crystal	space group	case	observed	functional	remark	result
potassium rubidium bismuth chloride (K2RbBiCl6)	Fm-3m	at 4.5 GPa	-	DFT (PBEsol)	-	lattice parameter a 10.76 Å; ρ_calc 3.118 g/cm³; average nearest-neighbor distance 2.857 Å; distance from rubidium to the closest atom in its first coordination shell 2.786 Å; longest center-to-vertex distance in the Rb coordination polyhedron 2.786 Å; (V − V_0)/V_0 -15.52 %
yttrium scandium indium nitride (YSc2InN4)	I-4m2	-1% biaxial strain in the (001) plane	-	DFT (PBE)	-	lattice parameter a 4.632 Å; c 9.405 Å; ρ_calc 5.755 g/cm³; average nearest-neighbor distance 2.267 Å; distance from nitrogen to the closest atom in its first coordination shell 2.228 Å; longest center-to-vertex distance in the N coordination polyhedron 2.474 Å
MgGeSi2N4	I-4	at 8 GPa	-	DFT (PBEsol)	-	lattice parameter a 4.847 Å; c 7.352 Å; ρ_calc 4.021 g/cm³; average nearest-neighbor distance 1.848 Å; distance from magnesium to the closest atom in its first coordination shell 2.140 Å; longest center-to-vertex distance in the Mg coordination polyhedron 2.140 Å
intermetallic Mn3Ni3Sn2	Pm	-1.2% uniaxial strain along [100]	-	DFT (PBE)	-	lattice parameter a 5.367 Å; b-axis length 4.375 Å; c 5.476 Å; ρ_calc 8.497 g/cm³; average nearest-neighbor distance 2.551 Å; distance from manganese to the closest atom in its first coordination shell 2.458 Å
In2GaN2As	Imm2	-	-	DFT (PBEsol)	-	lattice parameter a 3.676 Å; b-axis length 10.72 Å; c 5.281 Å; ρ_calc 6.423 g/cm³; average nearest-neighbor distance 2.106 Å
intermetallic WMo	R-3m	-	-	DFT (PBEsol)	-	lattice parameter a 2.969 Å; c 12.49 Å; ρ_calc 14.62 g/cm³; average nearest-neighbor distance 2.696 Å; distance from tungsten to the closest atom in its first coordination shell 2.696 Å; longest center-to-vertex distance in the W coordination polyhedron 2.969 Å
indium gallium aluminum nitride (InGa3Al2N6)	P-4m2	-2.25% biaxial strain in the (110) plane	-	DFT (PBE)	-	lattice parameter a 3.238 Å; c 13.46 Å; ρ_calc 5.442 g/cm³; average nearest-neighbor distance 1.947 Å; distance from indium to the closest atom in its first coordination shell 2.128 Å; longest center-to-vertex distance in the In coordination polyhedron 2.128 Å
B2 NiAl	Pm-3m	-	a = 2.88 Å (CsCl type, 298 K), density 5.9 g/cm³ (298 K)	DFT (PBE)	-	lattice parameter a 2.893 Å; ρ_calc 5.873 g/cm³; average nearest-neighbor distance 2.506 Å
AlB3N4	Imm2	at 4 GPa	-	PBE+D3(BJ)	-	lattice parameter a 2.627 Å; b-axis length 11.68 Å; c 4.697 Å; ρ_calc 2.660 g/cm³; average nearest-neighbor distance 1.494 Å; distance from boron to the closest atom in its first coordination shell 1.362 Å
As2S3	-	atomically thin sheet, +1% uniaxial strain in its plane, at right angles to a shortest lattice vector	-	DFT (PBEsol)	-	lattice parameter a 5.835 Å; b-axis length 8.602 Å; average nearest-neighbor distance 2.269 Å; vertical height h between the lowest and highest atoms 2.543 Å; distance from sulfur to the closest atom in its first coordination shell 2.266 Å; longest center-to-vertex distance in the S coordination polyhedron 2.290 Å
gallium aluminum arsenide (Ga2AlAs3)	P3m1	-	-	DFT (PBEsol)	-	lattice parameter a 4.010 Å; c 19.62 Å; ρ_calc 4.756 g/cm³; average nearest-neighbor distance 2.453 Å; distance from aluminum to the closest atom in its first coordination shell 2.453 Å; longest center-to-vertex distance in the Al coordination polyhedron 2.459 Å
BC2N	P222_1	-	-	DFT (PBEsol)	-	lattice parameter a 3.582 Å; b-axis length 3.632 Å; c 3.587 Å; ρ_calc 3.475 g/cm³; average nearest-neighbor distance 1.547 Å; distance from nitrogen to the closest atom in its first coordination shell 1.550 Å
TaTi3Si4	Pmmm	-	-	DFT (PBEsol)	-	lattice parameter a 3.554 Å; b-axis length 4.314 Å; c 7.557 Å; ρ_calc 6.261 g/cm³; average nearest-neighbor distance 2.586 Å; distance from silicon to the closest atom in its first coordination shell 2.567 Å
BaNCTeCl	P2_1/m	+1.2% biaxial strain in the (100) plane	-	DFT (PBE)	-	lattice parameter a 6.003 Å; b-axis length 4.713 Å; c 10.38 Å; ρ_calc 3.749 g/cm³; average nearest-neighbor distance 2.091 Å; distance from carbon to the closest atom in its first coordination shell 1.184 Å
beta′-MoO3	-	-	a = 7.425 Å (neutron powder diffraction, on the paper's own axes); MoO3 (molybdite, Pnma): density 4.71 g/cm³ (299 K, X-ray density)	rVV10	-	lattice parameter a 7.449 Å; b-axis length 7.461 Å; c 10.54 Å; ρ_calc 4.475 g/cm³; average nearest-neighbor distance 1.775 Å; conventional unit-cell parameter β 133.2 °
fct PtFe	-	-1.5% biaxial strain in the (110) plane	unstrained PtFe (CuAu type (L1_0), P4/mmm): a = 2.719, c = 3.722 Å (primitive tetragonal cell, c/a = 1.369); unstrained PtFe (tetraferroplatinum, tetragonal, P4/mmm): density 15.16 g/cm³	DFT (PBEsol)	not the ground state	lattice parameter a 2.704 Å; c 3.596 Å; ρ_calc 15.86 g/cm³; average nearest-neighbor distance 2.602 Å; distance from iron to the closest atom in its first coordination shell 2.602 Å; longest center-to-vertex distance in the Fe coordination polyhedron 2.704 Å